Simulation summary

compound	space group	system	measured	functional	remark	result
SnSSe	P2_1/m	-0.8% biaxial strain in the (100) plane	-	MACE-MPA-0+D3(BJ) (machine-learned potential)	-	energy relative to the unstrained structure 1.408 meV per atom; average in-plane stress (tensile positive) -1.212 GPa
ZrGeO4	P2/c	-	ZrGeO4 (I41/a): bulk modulus 238 GPa (high-pressure angle-dispersive powder X-ray diffraction)	rigid-ion Morse (force field)	-	B0 205 GPa
beta-GeTe	-	-	-	HSE06@PBE	-	calculated Eg (direct) 0.504 eV
Sn2NbS3Se3	P3m1	-3% biaxial strain in the (0001) plane	-	PBE+D3(BJ)	-	lattice strain Δd/d0 of the (0001) planes 2.087 %
HfZr3O8	R-3m	-	-	PBEsol	-	orientationally averaged effective hole mass (harmonic average) 0.706 mₑ
PbTiBa2O6	P4/mmm	-	-	SevenNet-0 (machine-learned potential)	-	formation energy per atom -2.41 eV atom⁻¹
MgZn4O5	P3m1	+1% biaxial strain in the (0001) plane	Zn0.8Mg0.2O (alloy, Fm-3m): smallest direct gap 4.73 eV (film, abstract says band gap)	HSE06@PBE	-	calculated Eg (direct) 2.765 eV
cubic Ag2O	Pn-3m	-	highest zone-centre phonon 540 cm⁻¹ (powder, 300 K, far-infrared absorption)	PET-MAD-S 1.6 (machine-learned potential)	without LO-TO splitting	highest Γ-point phonon frequency 542 cm^-1
B2 AlRu	-	at 2 GPa	AlRu (Pm-3m) at ambient pressure: band gap 0 eV (metallic, no gap)	revPBE	-	calculated bandgap energy 0.00 eV
zinc-blende GaSb	F-43m	on the lattice of AlSb	unstrained GaSb (F-43m): C44 43.22 GPa (single crystal, 300 K); unstrained GaSb (cubic, F-43m): C12 40.23 GPa; unstrained GaSb (zincblende, F-43m): shear modulus 35.4 GPa (isotropic polycrystal average), Young's modulus 88 GPa (isotropic polycrystal average), C11 88.42 GPa (298 K), Poisson's ratio 0.31	PBE	-	G_VRH 28.19 GPa; polycrystalline Young's modulus (Hill) 69.38 GPa; c11 69.87 GPa; c12 29.46 GPa; c44 35.24 GPa; Poisson's ratio (Voigt–Reuss–Hill average) 0.231
TiPS3	-	two-dimensional (2D) nanosheet	-	LDA	doubtful: it includes the strain energy of another functional's geometry	formation energy per atom -0.87 eV atom⁻¹
In3ScY2N6	C2	+2.4% uniaxial strain along [001], other dimensions held	-	PBEsol	doubtful	orientationally averaged effective hole mass (harmonic average) 0.501 mₑ
Sn3C6Si	R3m	-	-	LDA	-	DOS within ~0.2 eV of EF 0.162 states/eV per atom
rhombohedral double perovskite TaBiBa2O6	-	+3% biaxial strain in the (10-10) plane	-	CHGNet 0.3.0 (machine-learned potential)	-	volume 16.6 A^3/atom
PdNiPb	P4/nmm	on the lattice of PdNiGe	-	BLYP	-	DOS within ~0.2 eV of EF 0.225 states/eV per atom
Sb4S3SeTe2	-	sheet, +4% uniaxial strain along a shortest lattice vector	-	PBEsol	doubtful	EA 4.85 eV
AlPO4	P3121	on the lattice of AlAsO4	-	HSE06@PBE	-	calculated Eg (direct) 7.306 eV
Mg2SSe	R3m	-	-	PBE	-	energy relative to the ordered P-4m2 structure 2.279 meV per atom
2H-SiGe	-	-	-	SCAN	-	calculated Eg (direct) 0.774 eV
zinc-blende GaN	F-43m	+0.75% uniaxial strain along [001]	unstrained GaN (zincblende, F-43m): electron mass 0.15 m_e (band edge)	r²SCAN+D3(BJ)	-	me* 0.17 mₑ
ZrHf3O8	P-4m2	+0.8% biaxial strain in the (110) plane	-	LDA	doubtful	orientationally averaged effective hole mass (harmonic average) 1.245 mₑ
Co3Au3Sn2	R-3m	-	-	LDA (VWN)	-	magnetic moment 0.44 μB per atom
CoNiSi2	P4mm	-	-	PBE	-	DOS within ~0.2 eV of EF 0.459 states/eV per atom; Fermi velocity averaged over the Fermi surface 3.410 10⁵ m/s
MnCoB2	P21/m	-	-	MACE-MPA-0 (machine-learned potential)	-	B0 241 GPa